| compound | symmetry | system | method | remark | result | measured |
|---|---|---|---|---|---|---|
| Fe2Ni3 | - | (100) film, about 7 Å thick ({211} on the underlying cubic axes), with Pd for the outermost Ni | PBE | - | calculated energy gap 0.00 eV | - |
| Al₄GeO₈ | C2/m, #12 | neutral vacancy on the aluminum sublattice (4-fold site), 26-atom supercell, elemental reference states | PBEsol+D3(BJ) | doubtful: it includes the strain energy of another functional's geometry | E_form 12.57 eV | - |
| PbCdSeTe (112̄0) surface | R3m, #160 | 4.3 Å thick | r2SCAN | - | VBM depth below vacuum 5.32 eV | - |
| ZrCl4 | P2/c | - | TPSS | doubtful | reciprocal of the direction-averaged inverse hole effective mass 1.903 m_e | - |
| GaAlO3 | Cm | - | PBE | - | cell parameter a 12.22 Å; length of lattice vector b 3.011 Å; lattice parameter c 5.772 Å | - |
| InGaSSe | Cm, #8 | - | PET-MAD-S 1.6+D3(BJ) (machine-learned potential) | - | ΔHf -0.72 eV atom⁻¹ | - |
| VSnS₄ | C2/m, #12 | freestanding sheet, 1-layer | PBE+D3(BJ) | - | net magnetic moment μ 0.13 μ_B/atom | - |
| SiO₂ | P6₃22, #182 | neutral vacancy on the oxygen sublattice (site 1 of 2), 36-atom cell, Si-rich growth conditions | PET-OMat-S (machine-learned potential) | - | E_form 0.86 eV | - |
| PdZnAl₄ (100) surface | I422, #97 | 12.4 Å thick | r2SCAN | doubtful: it includes the strain energy of another functional's geometry | surface energy 1.13 J/m² | - |
| Y₂Zn₁₇ | R3̄m, #166 | - | AM05 | - | atomic volume 14.7 A^3/atom | volume = 16.07 Å³/atom (diffraction) |
| 2H-ZnSe (112̄0) surface | - | 6.1 Å thick | r2SCAN | - | average nearest-neighbor distance 2.396 Å; slab thickness d between the centres of the outermost atoms 4.266 Å; minimum interatomic distance 2.371 Å | - |
| SrPbZrTiO₆ (100) surface | I4̄, #82 | 11.4 Å thick | PBE | - | VBM depth below vacuum 5.85 eV | - |
| Pt₂Ni₂SiGe₃ | I4mm, #107 | - | PBEsol | doubtful: the average over energy may be far from the value at the Fermi level itself, and can even change the other way | density of electronic states g(E) within roughly 0.4 eV on either side of the Fermi level 0.271 states/eV per atom | - |
| Sb | - | (11-20) film, about 11 Å thick, with Ge for the outermost Sb | HSEsol | doubtful: this k-mesh is coarse for a metal | work function Φ 4.45 eV | - |
| rock-salt LiCl | - | zinc on the lithium site, substitution level 1/27 | PBEsol | - | ΔE_sub 3.94 eV | - |
| Sr2CrO4Cl | Pbcm | neutral C interstitial, 32-atom cell | r2SCAN+rVV10 | - | total spin moment ms of the cell 6 μB; maximum spin magnetic moment on a single atom 1.332 μB | - |
| Sc2AlN3 | C2/m | - | PBE | - | bulk modulus 210 GPa | - |
| chalcopyrite MgSiAs₂ | - | neutral antisite magnesium on the silicon sublattice, 32-atom simulation cell | r2SCAN | doubtful: the moment doesn't fit the electron count, so bands are partly filled on this k-mesh | calculated largest Eg near the Fermi energy 1.423 eV; calculated electronic gap between occupied and empty levels 0.000 eV | undoped MgSiAs2 (I-42d): band gap = 1.83 eV |
| MgHgZnTe₃ (112̄0) surface | P3m1, #156 | 9.0 Å thick | PBE | - | surface energy 0.26 J/m² | - |
| AlSb | - | (100)-oriented film, roughly 14 Å in thickness, outermost Sb sites occupied by P | PW91 | - | work function Φ 4.40 eV | - |
| NbMnP (010) surface | Pnma, #62 | 7.2 Å thick | PBE | - | work function Φ 4.29 eV | - |
| zinc-blende AlN | - | - | PBE | - | atomic volume 10.6 A^3/atom | AlN (P63mc): volume = 10.43 Å³/atom (diffraction) |
| W₃S₅Se | - | neutral vacancy on the tungsten sublattice (next to 4 S and 2 Se) in a sheet, 27-atom simulation cell | PBEsol | doubtful: the moment doesn't fit the electron count, so bands are partly filled on this k-mesh | total spin moment ms of the cell 1.537 μB; maximum spin magnetic moment on a single atom 0.154 μB | - |
| ordered Sc₀.₅Al₀.₅N (001) surface | I4₁/amd, #141 | 8.3 Å thick | BLYP | - | VBM depth below vacuum 3.57 eV | - |